cubic Li (Fm-3m), +3.6% (110) biaxial strain, out-of-plane dimension fixed by MEAM (force field) -> E_strain 5.047 meV per atom, direction-averaged in-plane stress σip (positive for tension) 0.988 GPa
cubic LaIn3 (Pm-3m) by GGA-PBEsol (remark: doubtful) -> avg. Fermi velocity vF 6.764 10⁵ m/s
zinc-blende AlAs (F-43m), at 2 GPa by GGA-PBEsol -> atomic volume 22.2 A^3/atom [experiment: AlAs (F-43m) at ambient pressure: volume 22.67 Å³/atom (diffraction)]
epsilon-TiH2, at 12 GPa by DFT-LDA -> computed band gap Eg 0.00 eV [experiment: TiH2 (phase not stated) at ambient pressure: band gap 0 eV (a metal, no gap)]